Simulation summary

- Mg2ZnGeO4 (C2/m): PBEsol lowest optical phonon at the zone centre (negative if imaginary) -77.47 cm⁻¹, onset of strong absorption (10 per μm) 2.720 eV, reflectance at 589 nm 20.39 %, refractive index at 589 nm 2.646, extinction coefficient at 589 nm 0.000, refractive index at 193 nm 1.860
- Ti₂MnPd₂CoAl₂ (P4̄m2): N12 formation energy -0.6 eV/atom
- Cd₅STe₄ (Imm2): PET-OMat-S+D3(BJ) (machine-learned potential) volume 33 Å³/atom
- Cd₃Be₂Se₄Te (R3m), +2% uniaxial strain along [0001]: HSE06 mean transverse strain -0.641 %
- indium gallium aluminum arsenide (InGa₂Al₃As₆) (P3m1): HSE06 (remark: doubtful: the cell may not be fully relaxed) volume 24 Å³/atom
- Cs₂Cu₂Cd₂Se₃S (Cm), +2.25% uniaxial strain along [100]: r2SCAN volume 30 Å³/atom
- SnGe₂SiO₈ (Cmmm): r2SCAN hole mass (harmonic mean over directions) 1.415 m_e
- CoOF (P4₁2₁2): HSEsol (remark: not the ground state) magnetic moment 0.7 μB/atom
- In2Bi3Sb (P-6m2), -4.5% uniaxial strain along [0001], other dimensions held: PBEsol (remark: doubtful: the k-mesh, or the interpolation on it, may be too coarse) density of states within about 0.2 eV of the Fermi level 0.463 states/eV per atom, energy relative to the unstrained cell 23.59 meV/atom, uniaxial stress, positive in tension -6.708 GPa
- ScAg₃As₂O₈ (C2/m), +1.6% biaxial strain in the (100) plane: MACE-MPA-0 (machine-learned potential) volume 14 Å³/atom
- Zn₂P₂O₇ (P2₁/c): PBEsol volume 11 Å³/atom [experimental value: Zn2P2O7 (C2/c): volume = 11.02 Å³/atom (350 K, diffraction)]
- intermetallic FeNiAu₂ (P4mm): r2SCAN magnetic moment 1.0 μB/atom
- intermetallic YNiSn₂ (Cmcm): PBEsol formation energy -0.6 eV/atom
- intermetallic CoCu₂In₄ (R3̄m): r2SCAN density of states within about 0.2 eV of the Fermi level 0.349 states/eV per atom, spin polarisation near the Fermi level 9.11 %, largest spin moment on one atom 1.772 μB
- rubidium indium hydride (Rb₂InH₅) (P4/mmm): PET-OMAD-S (machine-learned potential) volume 19 Å³/atom
- zirconium niobium carbide (Zr₃Nb₂C₄) (C2/m): PBEsol volume 13 Å³/atom
- InGa₆P₄Sb₃ (Cm): HSE06 theoretical band gap 0.7 eV
- intermetallic WNi₄Ag₃ (I4/mmm), on the lattice of WPt4Ag3: HSEsol density of states within about 0.2 eV of the Fermi level 0.407 states/eV per atom
- Al5WCo4 (P4/mmm): LDA theoretical band gap 0.0 eV
- Li₄OBr₂ (I4/mmm), +1% biaxial strain in the (110) plane: PBEsol (remark: doubtful) hole mass (harmonic mean over directions) 1.712 m_e
- Li₂SiO₃ (Cmc2₁), +3.6% uniaxial strain along [010], other dimensions held: LDA theoretical band gap 5.1 eV
- magnesium scandium sulfide (MgScS₂) (R3̄m): r2SCAN formation energy -1.8 eV/atom
- lead tin hafnium oxide (Pb₃SnHf₂O₉) (P4/mmm), at 1.5 GPa: HSE06@PBE theoretical smallest direct gap 3.611 eV
- Li₂Bi₂O₂SSe (P4mm): SevenNet-l3i5+D3(BJ) (machine-learned potential) shear modulus (Hill average) 30.14 GPa, Young's modulus (Hill average) 79.51 GPa, elastic constant C11 133.6 GPa, elastic constant C12 60.94 GPa, elastic constant C13 48.18 GPa, elastic constant C33 92.53 GPa
- zirconium molybdenum germanide (Zr₂MoGe₆) (C222): BLYP formation energy -0.2 eV/atom
- calcium manganese tungsten oxide (CaMnWO₆) (P312): PBEsol (remark: without LO-TO splitting) highest zone-center phonon 784 cm-1
- TaFe4Cd (F-43m): MACE-MPA-0 (machine-learned potential) volume 14 Å³/atom
- YbMn2Sn2 (I4/mmm), on the lattice of YbMn2Ge2: PBEsol mean distance to the nearest neighbour 2.524 Å, mean distance from the Sn site to its 5 nearest neighbours 2.424 Å
- niobium molybdenum carbide (Nb₃MoC₄) (R3̄m): r2SCAN bulk modulus 320 GPa
- Pb3SnS4 (C2/c): HSE06 energy relative to the C2/m order with 42% unlike pairs -0.053 meV/atom
- Rb₂TiClBr₅ (I4mm): rSCAN (remark: doubtful: it includes the strain energy of another functional's geometry) formation energy -1.9 eV/atom
- NbGeAs (P4/nmm): r2SCAN volume 17 Å³/atom